According to PBE+D4, a sheet of ordered In₀.₅Ga₀.₅Te (bilayer, 180° twist, Te on top of Ga) (remark: doubtful) has an ionization potential of 4.88 eV.
According to PET-OMat-S+D3(BJ) (machine-learned potential), CaSrSi [Pnma] has a formation energy of -0.40 eV per atom.
At the GW (G0W0@PBE) level, ordered GaP₀.₇₅As₀.₂₅ [Amm2] shows a theoretical band gap of 1.87 eV. Experiment gives GaP0.75As0.25 (alloy, F-43m) a band gap of 2.12 eV (300 K, indirect, single-crystal epitaxial film, optical measurement).
According to DFT (LDA), Co₂AgZn [C2/m] has a mean distance from Ag to its 12 nearest neighbours of 2.605 Å.
At the PBE+D3(BJ) level, 2H-indium arsenide shows a volume of 28.4 Å³ per atom. As measured, InAs (F-43m) has a volume of 27.79 Å³/atom (diffraction).
According to PBEsol+D3(BJ), Ga₃Sb₂As [P4̄m2] has a volume of 25.8 Å³ per atom.
At the DFT-PBEsol level, YNbN₂S [P6̄m2] shows a lattice constant a of 3.641 Å, a lattice constant c of 12.65 Å, a density of 5.530 g/cm³, a mean distance to the nearest neighbour of 2.185 Å and a mean distance from S to its 6 nearest neighbours of 2.801 Å.
According to DFT-PBE, TiSiGe₂ [P4̄m2] (3/3 superlattice) has a formation energy of 0.26 eV per atom.
At the DFT (LDA) level, a sheet of GeBrI (bilayer, one layer rotated by 180°, I directly above I) shows a theoretical band gap of 1.83 eV.
According to DFT (LDA), RuPd [R3̄m] (1/1 superlattice) has a density of states within about 0.4 eV of the Fermi level of 1.388 states/eV per atom, a Drude plasma energy (mean over directions) of 7.300 eV, a Drude plasma energy (in the basal plane) of 7.283 eV, a Drude plasma energy (along c) of 7.332 eV, a resistivity times mean free path, ρλ (mean over directions) of 4.881 10⁻¹⁶ Ω m² and a resistivity times mean free path, ρλ (in the basal plane) of 5.065 10⁻¹⁶ Ω m².
According to hybrid DFT (HSE06), a sheet of BiSbSTe₂ (parallel-stacked bilayer, Te on top of S) (remark: doubtful) has an ionization potential of 6.33 eV.
At the Stillinger-Weber (force field) level, ZnHgSTe [P3m1] shows an elastic constant C44 of 21.65 GPa and a highest zone-centre vibration of the computed cell of 399.8 cm⁻¹.
At the GFN1-xTB (tight binding) level, Si₆GeCSn₄ [P4̄m2] (1/1 superlattice) shows a volume of 22.9 Å³ per atom.
According to HSE06@PBE, a sheet of indium monoselenide (bilayer, one layer rotated by 180°, Se directly above Se) has a theoretical smallest direct gap of 1.880 eV.
According to DFT-PBEsol, ordered CdS₀.₅Te₀.₅ [P4̄m2] has a lattice constant a of 4.371 Å, a lattice constant c of 6.136 Å, a density of 5.445 g/cm³, a mean distance to the nearest neighbour of 2.621 Å and a mean distance from Te to its 4 nearest neighbours of 2.781 Å.
At the MACE-MPA-0 (machine-learned potential) level, W2Re [Fmmm] shows a formation energy of 0.09 eV per atom.
According to revPBE, PbCl2 [Fm-3m] has a volume of 30.4 Å³ per atom. When PbCl2 (Pnma) is measured, the volume is 25.91 Å³/atom (diffraction).
At the RPBE level, a sheet of InS (two layers, turned 180°, S over a hollow) shows an ionization potential of 6.02 eV.
At the DFT (LDA) level, a sheet of indium monotelluride shows an electron affinity of 4.00 eV.
At the PET-MAD-S 1.6 (machine-learned potential) level, ordered GeS₀.₅Te₀.₅ [Cm] (remark: doubtful: it relaxed to a cell whose proportions differ from the given one's by over 8%) shows a formation energy of -0.09 eV per atom.
At the DFT-PBE level, antiperovskite ZnCCo₃ shows a density of 8.113 g/cm³, a mean distance to the nearest neighbour of 2.021 Å, a lattice constant a of 3.733 Å and a mean distance from Co to its 2 nearest neighbours of 1.867 Å.
According to PBE+D3(BJ), a sheet of Cd₂PCl (bilayer, one layer rotated by 180°, Cd directly above Cd) has a theoretical band gap of 0.00 eV.
According to r2SCAN+D3(BJ), Mo₂SSe₂Te [Pm] has a formation energy of -0.69 eV per atom.
At the PET-OMat-S (machine-learned potential) level, a sheet of niobium disulfide (remark: doubtful: it includes the strain energy of another functional's geometry) shows a formation energy of -1.02 eV per atom.